Calculated properties

At the DFT (PBEsol) level, a two-dimensional crystal of Pt1 S6 Ti1 Zr1 shows a VBM depth below vacuum of 6.17 eV.

According to DFT (PBE), cubic ordered Cs0.5Li0.5TaO3 (No. 225) has a lowest optical phonon frequency at Γ (imaginary shown as negative) of -216.3 cm^-1.

According to SevenNet-l3i5 (machine-learned potential), SiGe (Imm2) has an E_f of 0.00 eV per atom.

According to DFT (PBE), rhombohedral Br1 K1 O3 (No. 160) (+2.4% uniaxial deformation along [1-100], cell otherwise fixed) (remark: without LO-TO splitting) has a top zone-centre optical mode of 758 cm^-1.

At the DFT (PBEsol) level, tetragonal Ag1 As1 Cl6 Cs2 (No. 123) shows an E_f of -1.23 eV per atom.

At the DFT (LDA) level, monoclinic Ge1 Pd1 Pt3 Si3 (No. 6) (-1% strain applied along the [100] axis) shows an atomic volume of 14.8 Å³/atom.

At the DFT (PBEsol) level, Ca5OSe4 (I4/mmm) shows an atomic volume of 23.3 Å³/atom.

According to GFN1-xTB (tight binding), hexagonal-diamond germanium (No. 194) (remark: without LO-TO splitting) has a top zone-centre optical mode of 232 cm^-1. Experimentally, Ge (P63/mmc) has a highest zone-centre phonon of 299 cm⁻¹ (4-layer polytype, powder, Raman).

At the GFN1-xTB (tight binding) level, Ga4AlAs4Sb (Imm2) (-3.6% uniaxial strain along [001]) shows an atomic volume of 24.3 Å³/atom.

At the DFT (LDA) level, rhombohedral Co1 Cu1 (No. 166) shows a DOS near EF (about ±0.2 eV) of 1.107 states/eV per atom, a ⟨vF⟩ of 3.090 10⁵ m/s, a spin polarization near EF of -62.30 % and a largest single-site spin moment (m_max) of 1.407 μB.

According to DFT (LDA), cubic Al3 N4 Ti1 (No. 215) has a B0 of 201 GPa.

At the DFT (PBE) level, trigonal Al2 Co2 Ga1 (No. 156) shows a DOS near EF (about ±0.2 eV) of 0.794 states/eV per atom.

At the DFT (LDA) level, rhombohedral ordered LiTa0.5Nb0.5O3 (No. 148) (+0.8% strain applied along the [0001] axis) shows a unit-cell parameter a of 5.088 angstrom, a unit-cell edge length c of 13.75 angstrom, a crystallographic density Dx of 6.200 g/cm3, a mean nearest-neighbour distance of 1.952 angstrom, a smallest first-neighbour distance of niobium of 1.970 angstrom and a longest Nb–neighbour distance in the first coordination sphere of 1.970 angstrom.

According to SevenNet-l3i5 (machine-learned potential), rhombohedral ordered In0.5Ga0.5P0.5Sb0.5 (No. 160) (+3% strain applied along the [11-20] axis) has an E_strained − E_unstrained of 3.481 meV/atom and a uniaxial stress (tension positive) of 1.318 GPa.

At the DFT (PBEsol) level, InFe2GaO6 (P-3m1) (spins ferromagnetic) shows an E_f of -1.46 eV per atom.

At the DFT (PBE) level, InGaAsSb (P3m1) (-3.6% biaxial strain in the (0001) plane) shows an atomic volume of 28.5 Å³/atom.